{"formula": "rutile-type SiO₂", "xc": "DFT (PBEsol)", "total-energy difference E − E_P41212 [meV per atom]": 60.60}
{"formula": "ordered Mg₀.₅Zn₀.₅Cl₂", "sg": "P-4m2", "xc": "r2SCAN+D3(BJ)", "cell volume per atom [Å³ per atom]": 25}
{"formula": "LaBiIn₂O₆", "sg": "P-3m1", "case": "-2.4% biaxial strain in the (0001) plane", "xc": "DFT (PBEsol)", "strain perpendicular to the (0001) plane [%]": 3.001}
{"formula": "manganosite (MnO)", "xc": "DFT (PBEsol)", "remark": "not the ground state", "mean nearest-neighbour (NN) spacing [Å]": 2.171, "cell parameter a [Å]": 4.342, "⟨d⟩ from the O site to its 6 NNs [Å]": 2.171, "experiment": "a = 4.48 Å (rock-salt (NaCl type))"}
{"formula": "ordered Sn₀.₅Ge₀.₅C₂", "sg": "P3m1", "xc": "PET-MAD-S 1.6 (machine-learned potential)", "cell volume per atom [Å³ per atom]": 11}
{"formula": "ordered Hg₀.₅Zn₀.₅S", "sg": "P3m1", "xc": "Stillinger-Weber (force field)", "elastic stiffness c44 [GPa]": 22.92, "Hill-averaged Poisson ratio": 0.354, "longitudinal wave velocity of the polycrystalline aggregate [km/s]": 4.498, "polycrystalline shear wave velocity [km/s]": 2.139, "θ_D from the mean sound velocity [K]": 254.4}
{"formula": "Mn₂PtNi₉", "sg": "P4/mmm", "xc": "SCAN", "density of electronic states g(E) within roughly 0.4 eV on either side of the Fermi level [states/eV per atom]": 0.776, "spin polarisation in the vicinity of the Fermi level [%]": -49.12, "largest atomic spin magnetic moment [Bohr magnetons]": 3.643}
{"formula": "AlBNP", "sg": "P-6m2", "xc": "PBE+D3(BJ)", "heat of formation [eV per atom]": -0.5}
{"formula": "ordered Cd₀.₅Zn₀.₅Se", "sg": "P3m1", "xc": "PET-OMAD-S (machine-learned potential)", "min. optical phonon freq. at Γ (imag. as negative) [1/cm]": 41.15}
{"formula": "V2InO5", "sg": "Pmmn", "xc": "PBE+U", "magnetic moment [μB/atom]": 0.4}
{"formula": "zinc blende AlP", "sg": "F-43m", "case": "+1.6% biaxial strain in the (111) plane", "xc": "GW (G₀W₀@PBE)", "calculated smallest direct gap [eV]": 3.586, "experiment": "unstrained AlP (zincblende, F-43m): smallest direct gap = 3.63 eV (4 K, optical)"}
{"formula": "rhombohedral GeTe", "case": "+2.4% uniaxial strain along [0001]", "xc": "RPBE", "cell volume per atom [Å³ per atom]": 30, "experiment": "unstrained GeTe (Fm-3m): volume = 26.81 Å³/atom (diffraction)"}